PBEsol gives YInV2O8 (I-4) a harmonic mean of the directional hole effective masses of 2.269 m_0, a G_VRH of 48.97 GPa, an aggregate Young's modulus Y (VRH) of 133.1 GPa, an elastic stiffness coefficient c11 of 251.4 GPa and an elastic stiffness coefficient c12 of 137.3 GPa.

PBEsol predicts that monoclinic SrSnS2 (#11) has a harmonic mean of the directional hole effective masses of 0.181 m_0, a G_VRH of 24.33 GPa, an aggregate Young's modulus Y (VRH) of 62.14 GPa, a Poisson's ratio (Voigt–Reuss–Hill average) of 0.277 and a polycrystalline longitudinal sound velocity of 4.242 km/s.

mBJ predicts that tetragonal Na2SrMgBi2 (#115) has a harmonic mean of the directional hole effective masses of 1.668 m_0.

r2SCAN gives orthorhombic ordered KCuS0.5Se0.5 (#38) (remark: doubtful) a harmonic mean of the directional hole effective masses of 0.576 m_0.

LDA predicts that half-Heusler YNiBi (at a pressure of 8 GPa) (remark: doubtful: the gap is so narrow that the bands may be inverted) has a harmonic mean of the directional hole effective masses of 0.239 m_0. As measured, YNiBi (F-43m) at ambient pressure has a hole mass of 0.4 m_e (powder, 300 K, density-of-states mass from Seebeck and Hall data).

SCAN+rVV10 predicts that cubic LaPdSb (#216) has a harmonic mean of the directional hole effective masses of 0.167 m_0.

r2SCAN gives Ba4PI5 (C2/m) (remark: doubtful) a harmonic mean of the directional hole effective masses of 3.551 m_0.

r2SCAN+rVV10 predicts that tetragonal LaSi2NbO8 (#82) has a harmonic mean of the directional hole effective masses of 1.191 m_0.

r2SCAN predicts that orthorhombic Ba3SrSbBr5 (#44) has a harmonic mean of the directional hole effective masses of 0.753 m_0, a maximum zone-centre vibrational frequency of the computational cell of 139.5 cm-1 and an energy of mixing ΔE_mix (reference states: Sr4SbBr5 and Ba4SbBr5, both in space group C2/m) of -11.01 meV per atom.

r2SCAN predicts that rhombohedral RbAuF6 (#148) has a harmonic mean of the directional hole effective masses of 4.589 m_0.

PBEsol gives monoclinic Na2Ga2OSe3 (#5) a harmonic mean of the directional hole effective masses of 1.326 m_0, a G_VRH of 12.50 GPa, an aggregate Young's modulus Y (VRH) of 33.46 GPa, a Poisson's ratio (Voigt–Reuss–Hill average) of 0.338 and a polycrystalline longitudinal sound velocity of 3.524 km/s.

r2SCAN predicts that tetragonal Rb2Mg2H4ClF (#139) has a harmonic mean of the directional hole effective masses of 0.694 m_0 and a maximum zone-centre vibrational frequency of the computational cell of 1066 cm-1.

r2SCAN gives Ca2Sc2O5 (P4/mmm) (remark: doubtful) a harmonic mean of the directional hole effective masses of 1.160 m_0.

PBEsol gives Cs2AgBiBr6 (Fm-3m) (at 2 GPa) a harmonic mean of the directional hole effective masses of 0.308 m_0, a G_VRH of 12.29 GPa, an aggregate Young's modulus Y (VRH) of 33.21 GPa, an elastic stiffness coefficient c11 of 67.52 GPa and an elastic stiffness coefficient c12 of 22.18 GPa. As measured, Cs2AgBiBr6 (Fm-3m) has a C11 of 44.5 GPa (by inelastic x-ray scattering, on a single crystal). As measured, Cs2AgBiBr6 (Fm-3m) at ambient pressure has a Young's modulus of 22.6 GPa and a C12 of 19.4 GPa (single crystal, 293 K, Brillouin light scattering).

HSEsol predicts that CsRb2BiF6 (R3) (remark: doubtful) has a harmonic mean of the directional hole effective masses of 3.732 m_0.

r2SCAN predicts that Ga3AlAs2Sb2 (Pmm2) has a harmonic mean of the directional hole effective masses of 0.107 m_0.